Computed values

| crystal | space group | system | method | remark | ω_max(Γ) [1/cm] | experimental value |
|---|---|---|---|---|---|---|
| Au3GaSr2 | Pmm2 | - | DFT-PBEsol | without LO-TO splitting | 194 | - |
| HfCo2Ga | Fm-3m | - | PET-OMat-S (machine-learned potential) | without LO-TO splitting | 208 | - |
| potassium tantalate | Pm-3m | +5.4% shear strain between [001] and [110] | DFT-PBEsol | without LO-TO splitting | 551 | unstrained KTaO3 (Pm-3m): highest zone-centre phonon = 543 cm⁻¹ (powder, 300 K, infrared reflectivity) |
| Sr2Ni3 | Immm | - | DFT-r2SCAN | without LO-TO splitting | 235 | - |
| IrNb2Ti3 | R-3m | on the lattice of Zr2Ti3Ir | SevenNet-0 (machine-learned potential) | without LO-TO splitting | 252 | - |
| scandium niobate | Cmc21 | - | DFT-PBEsol | without LO-TO splitting | 941 | - |
| Cl6GeK2 | I4/m | +3% shear strain between [100] and [001] | DFT-PBEsol | without LO-TO splitting | 307 | - |
| YNi4Ga | Cmmm | - | HISS | without LO-TO splitting | 319 | - |
| FeB4 | Immm | - | DFT-r2SCAN | without LO-TO splitting | 989 | - |
| Ga2O5Zn2 | R3m | - | DFT-HSE06 | without LO-TO splitting | 681 | - |
| ordered Zn2SnTe0.5Se2.5 | C2/m | - | MACE-MPA-0 (machine-learned potential) | without LO-TO splitting | 158 | - |
| ordered In0.75Al0.25P0.25As0.75 | R3m | +3% uniaxial strain along [1-100] | DFT-HSE06 | without LO-TO splitting | 364 | - |